Computed values

BaCaRu2O6 (Imm2), on the lattice of BaSrRu2O6 | HSEsol | maximum spin magnetic moment on a single atom 1.150 Bohr magnetons
Ti5VSn3 (P63/mcm) | PBE | maximum spin magnetic moment on a single atom 0.000 Bohr magnetons
ilmenite-type TiNiO₃ | r2SCAN | maximum spin magnetic moment on a single atom 1.647 Bohr magnetons; vs experiment: ordered moment 2.25 μB (powder, for Ni, neutron diffraction)
HgV2P4O14 (P-1), -1% biaxial strain in the (010) plane | r2SCAN | maximum spin magnetic moment on a single atom 1.832 Bohr magnetons
MnBaS₃ (P6₃/mmc), antiferromagnetic order between adjacent (0001) planes | PBE | maximum spin magnetic moment on a single atom 2.723 Bohr magnetons | energy relative to the FM-initialized state -65.56 meV per Mn atom
CrHfMn₂O₆ (Pmm2) | PBE+U | maximum spin magnetic moment on a single atom 4.610 Bohr magnetons
RuVBa₂O₆ (P4/mmm), +3.6% shear, axes [100] and [001] | HSE06 (remark: doubtful) | maximum spin magnetic moment on a single atom 1.506 Bohr magnetons
Zn2MnO4 (P4122) | PBE+U | maximum spin magnetic moment on a single atom 3.180 Bohr magnetons
Na2LiFeF6 (P-3m1) | PBE | maximum spin magnetic moment on a single atom 3.915 Bohr magnetons
MnRhSr₄O₈ (P4/mmm) | PBE+U | maximum spin magnetic moment on a single atom 3.280 Bohr magnetons
CrNaSe₂ (R3̄m) | LDA | maximum spin magnetic moment on a single atom 3.137 Bohr magnetons; vs experiment: ordered moment 2.3 μB (for Cr, neutron diffraction)
Ba₂Mn₂Sb₃Bi (I4mm) | PBE | maximum spin magnetic moment on a single atom 3.817 Bohr magnetons